First-principles data

- Sc2BiAlO6 (Cm): mBJ hole mass (harmonic mean over directions) 1.401 m_e
- Rb2PbO3 (Cmcm): DFT-PBE (remark: doubtful: it includes the strain energy of another functional's geometry) formation energy -1.21 eV/atom
- HfSnO4 (P21/m): DFT-PBE volume 12.0 Å³/atom
- Mg2CdSn5Se8 (Pm), +2.4% biaxial strain parallel to (001): DFT-r2SCAN theoretical smallest direct gap 1.011 eV
- ordered In0.5Ga0.25Al0.25As (Pm): DFT-PBEsol volume 25.3 Å³/atom
- Tl2CO3 (C2/m): mBJ (remark: doubtful) electron effective mass 0.55 m_e
- Eu3GaO (Pm-3m), under uniaxial strain of +3% in the [111] direction, other dimensions fixed: DFT-PBE mean distance to the nearest neighbour 2.701 Å, shortest distance from Eu to its first shell of neighbours 2.500 Å, longest distance from Eu to its first shell of neighbours 2.500 Å
- In3Al2B3N8 (Pmm2): PET-MAD-S 1.6 (machine-learned potential) (remark: doubtful: it includes the strain energy of another functional's geometry) formation energy -0.27 eV/atom
- HfZr6TiN8 (P2/m), +3% uniaxial strain along [010]: r²SCAN+rVV10 density of states within about 0.4 eV of the Fermi level 0.338 states/eV per atom
- MgGeO3 (Cm): SevenNet-0 (machine-learned potential) (remark: without LO-TO splitting) highest zone-center phonon 769 cm-1 [measured: MgGeO3 (R-3): highest zone-centre phonon 722 cm⁻¹ (powder, Raman and infrared spectroscopy)]
- SnSe2 (P42/mnm): DFT (LDA) volume 26.9 Å³/atom [measured: SnSe2 (P-3m1): volume 25.73 Å³/atom (diffraction)]
- Ni3Ge3Si4 (Im-3m): DFT-PBE formation energy -0.11 eV/atom